Simulation summary

DFT-PBEsol run on TiTaCo₆ (P4/mmm, no. 123), ε_[100] = +2%, uniaxial finished: DOS near EF (about ±0.2 eV) = 1.150 states/eV per atom, strain-induced change in total energy = 3.346 meV per atom, uniaxial stress (+ tensile, − compressive) = 4.657 GPa
AM05 run on niobium nitride (NbN) (Fm3̄m, no. 225), at 9 GPa finished: electronic DOS g(EF) = 0.422 states/eV per atom, average electron speed at the Fermi level = 9.138 10⁵ m/s
PBE+U run on AgCrF₅ (P2₁/c, no. 14) finished: largest atomic spin magnetic moment = 2.830 μB
DFT-PBEsol run on GeBi₃GaTe₇ (P3m1, no. 156) finished: calculated electronic band gap = 0.00 eV
DFT-PBE run on yttrium tantalate (YTaO₄) (P2₁, no. 4), +1% biaxial strain in (010), no Poisson relaxation finished: mean nearest-neighbor separation = 2.047 angstrom, minimum first-shell coordination distance d_min of Ta = 1.952 angstrom, longest Ta–neighbour distance in the first coordination sphere = 2.209 angstrom
PET-MAD-S 1.6+D3(BJ) (machine-learned potential) run on BAlP₂ (R3m, no. 160) finished: volume = 15.7 Å^3/atom
DFT-PBE run on Cd₂ZnS₃ (P3m1, no. 156) (remark: without LO-TO splitting) finished: highest Γ-point phonon frequency = 311 cm^-1
DFT-PBEsol run on MgZn₃SeTe₃ (P3m1, no. 156), at 3 GPa finished: volume = 26.1 Å^3/atom
DFT-PBEsol run on Pb₃SnO (Pm3̄m, no. 221) (remark: doubtful) finished: DOS near EF (about ±0.2 eV) = 0.208 states/eV per atom
MACE-MPA-0 (machine-learned potential) run on Al₃B₅N₈ (Pmm2, no. 25) (remark: doubtful: it includes the strain energy of another functional's geometry) finished: E_f = -0.92 eV per atom
DFT-PBEsol run on Ba₂ZrPbO₆ (Fm3̄m, no. 225) (remark: doubtful) finished: hole conductivity effective mass (directional harmonic mean) = 1.203 m_e
optB88-vdW run on hcp rhenium (P6₃/mmc, no. 194), at 2.5 GPa finished: calculated electronic band gap = 0.00 eV [measured: Re (P63/mmc) at ambient pressure: band gap = 0 eV (a metal, no gap)]